Simulation summary

formula & space group & system & measured & theory & remark & calculated band gap [eV] \\
\hline
Hf2ZrGeN4O2 & P4mm & 2 + 2 superlattice & - & DFT (PBEsol) & - & 0.00 \\
Ti$_2$Cu$_5$Ni$_5$ & Pmmm, No. 47 & (1,1) superlattice & - & r2SCAN+rVV10 & - & 0.00 \\
hexagonal MgB$_2$ & - & - & band gap 0 eV (a metal, no gap) & r2SCAN+rVV10 & - & 0.00 \\
ZnCN$_2$ & R-3m, No. 166 & - & ZnCN2 (I-42d): band gap 4.32 eV (indirect gap) & HSE06 hybrid DFT & - & 3.46 \\
SiSe2 & I-42d & - & SiSe2 (phase not stated): band gap 2.4 eV & CAM-B3LYP & - & 6.29 \\
YLuTa$_2$S$_8$ & P2/m, No. 10 & (1,1) superlattice & - & r2SCAN+rVV10 & - & 0.50 \\
Nb$_2$Al$_3$Pt$_3$ & Pmmm, No. 47 & (1,1) superlattice & - & r2SCAN meta-GGA & - & 0.00 \\
MgYCuAsP & P3m1, No. 156 & (1,1) superlattice & - & HSE12s & - & 0.90 \\
ScIr$_2$Ge & I4/mmm, No. 139 & - & - & HSE06 hybrid DFT & - & 0.00 \\
PtCo$_4$ & I4/m, No. 87 & - & - & PBEsol+DMFT & - & 0.00 \\
ordered AgAl$_{0.5}$Ga$_{0.5}$S$_2$ & P222$_1$, No. 17 & (2,2) superlattice & - & r2SCAN meta-GGA & - & 1.99 \\
MoMnFeGa & F-43m, No. 216 & - & - & HSE06 hybrid DFT & - & 0.00 \\
beta-Ti & - & - & band gap 0 eV (β (bcc), metallic, no gap) & N12-SX & - & 0.00 \\
Sr$_3$NBi & P6$_3$/mmc, No. 194 & - & Sr3NBi (Pm-3m): band gap 0.89 eV (powder, diffuse reflectance) & DFT (PBEsol) & - & 0.25 \\
U2SbAsSe2 & P21/m & 2 + 2 superlattice & - & HSE06 hybrid DFT & - & 0.00 \\
Sr$_2$La$_2$CoRh & Amm2, No. 38 & (1,1) superlattice & - & r2SCAN+rVV10 & - & 0.00 \\
ordered Sn$_{0.125}$Ge$_{0.125}$Si$_{0.75}$ & I-4, No. 82 & (1,1) superlattice & - & revPBE0 & - & 1.72 \\
LiSmSe2 & R-3m & - & - & r2SCAN meta-GGA & - & 0.00 \\
ordered MgSn$_{0.5}$Ge$_{0.5}$O$_3$ & Amm2, No. 38 & (2,2) superlattice & - & revM11 & - & 10.05 \\
HoCsS$_2$ & R-3m, No. 166 & - & - & DFT (PBEsol) & not the ground state; doubtful & 0.28 \\
PbSnSe$_2$ & - & 2D sheet, 2L, θ = 180°, Pb atop Se & - & r2SCAN meta-GGA & - & 0.00 \\
Ti2ON & P-62m & 1 + 1 superlattice & - & PBEsol+DMFT & - & 0.00 \\
MgLaCu$_2$ & P6$_3$/mmc, No. 194 & - & - & DFT (PBEsol) & - & 0.00 \\
TiCo$_2$Pt & P4/mmm, No. 123 & - & - & PBEsol+SOC & - & 0.00 \\